We ran HSE06 on BaYCuTe3 in Cmcm and found that its theoretical direct band gap is 1.52 eV and its theoretical E_g (with SOC) is 0.91 eV.
When the lithium beryllium chloride Li4BeCl6 in No. 9 is calculated with HSE06, the theoretical direct band gap is 7.37 eV.
When the thallium ruthenium oxide Tl2Ru2O7 in No. 227 is calculated with r2SCAN, the theoretical direct band gap is 0.14 eV.
When dicalcium germanide (Ca2Ge) in No. 62 is calculated with HSE06, the theoretical direct band gap is 0.74 eV.
When the lanthanum molybdenum oxide LaMoO4 in No. 15 is calculated with HSE06, the theoretical direct band gap is 1.44 eV and the theoretical E_g (with SOC) is 1.43 eV.
When hafnium oxysulfide (HfOS) in No. 198 is calculated with HSE06, the theoretical direct band gap is 4.78 eV and the theoretical E_g (with SOC) is 3.88 eV.
We ran HSE06 on the calcium titanium nitride Ca4TiN4 in No. 2 and found that its theoretical direct band gap is 2.62 eV.
When InGa3N4 (alloy, P63mc) is measured, the band gap is 2.55 eV (film, 105 nm, 295 K, optical transmission). When the indium gallium nitride InGa3N4 in No. 121 is calculated with HSE06, the theoretical direct band gap is 2.17 eV and the ρ is 6.42 g/cc.
When the titanium tin oxide TiSn2O6 in No. 136 is calculated with HSE06, the theoretical direct band gap is 3.58 eV, the ρ is 6.15 g/cc and the formation energy ΔE_cp relative to the most competing phases is 39 meV/atom.
We ran HSE06 on lithium tellurate (Li2TeO4) in No. 14 and found that its theoretical direct band gap is 4.40 eV.
When Al4SnSb2Te in No. 121 is calculated with HSE06+D3, the theoretical direct band gap is 1.69 eV, the theoretical E_g (with SOC) is 1.37 eV, the ρ is 4.35 g/cc and the formation energy ΔE_cp relative to the most competing phases is 57 meV/atom.
We ran HSE06 on the mercury zinc telluride Hg4ZnTe5 in No. 160 and found that its theoretical direct band gap is 0.23 eV.
When the bismuth ruthenium oxide Bi3RuO7 in No. 20 is calculated with HSE06, the theoretical direct band gap is 1.10 eV.
When potassium tellurate(VI) (K2TeO4) in No. 14 is calculated with HSE06, the theoretical direct band gap is 4.11 eV.
When Bi4Te3Se3 in No. 160 is calculated with HSE06, the theoretical direct band gap is 0.68 eV.
We ran HSE06 on Hf3GeO8 in No. 121 and found that its theoretical direct band gap is 6.59 eV.
When Li4Sr3Si2N6 in No. 12 is calculated with HSE06, the theoretical direct band gap is 3.23 eV and the theoretical E_g (with SOC) is 3.21 eV.
We ran HSE06 on the sodium mercury bromide NaHgBr3 in No. 62 and found that its theoretical direct band gap is 3.27 eV.
When the copper zinc indium sulfide CuZn3InS5 in No. 20 is calculated with r2SCAN+rVV10, the theoretical direct band gap is 1.35 eV.
When the sodium aluminum telluride NaAlTe2 in No. 140 is calculated with HSE06, the theoretical direct band gap is 2.06 eV.
When BiGaO3 in R3c is calculated with r2SCANh, the theoretical direct band gap is 4.50 eV, the theoretical E_g (with SOC) is 3.91 eV, the ρ is 9.01 g/cc and the formation energy ΔE_cp relative to the most competing phases is 58 meV/atom.
When antiperovskite Ca3BiN is calculated with HSE06, the theoretical direct band gap is 1.05 eV, the theoretical E_g (with SOC) is 0.63 eV, the ρ is 4.88 g/cc and the formation energy ΔE_cp relative to the most competing phases is -135 meV/atom.
We ran HSE06 on pyrochlore bismuth tin oxide in No. 227 and found that its theoretical direct band gap is 4.21 eV.
When CCl2F2 in Fdd2 is calculated with HSE06, the theoretical direct band gap is 7.23 eV.
We ran HSE06 on the calcium gold oxide CaAu2O4 in No. 88 and found that its theoretical direct band gap is 3.35 eV.
We ran HSE06 on Y4Ga2O9 in P21/c and found that its theoretical direct band gap is 5.33 eV and its theoretical E_g (with SOC) is 5.33 eV.
When the potassium gold phosphide K2AuP in No. 63 is calculated with HSE06, the theoretical direct band gap is 1.50 eV.
When SrRhTeO6 in P312 is calculated with HSE06, the theoretical direct band gap is 1.83 eV, the ρ is 5.45 g/cc and the formation energy ΔE_cp relative to the most competing phases is -17 meV/atom.
We ran HSE06 on La2MgSnO6 in P21/c and found that its theoretical direct band gap is 6.02 eV.
When AlSiTe3 in No. 162 is calculated with HSE06, the theoretical direct band gap is 1.88 eV.
When the barium cadmium arsenide Ba2Cd2As3 in No. 12 is calculated with r2SCAN+rVV10, the theoretical direct band gap is 0.33 eV.
We ran HSE06 on the silver platinum oxide AgPtO2 in No. 10 and found that its theoretical direct band gap is 1.96 eV, its ρ is 10.23 g/cc and its formation energy ΔE_cp relative to the most competing phases is 4 meV/atom.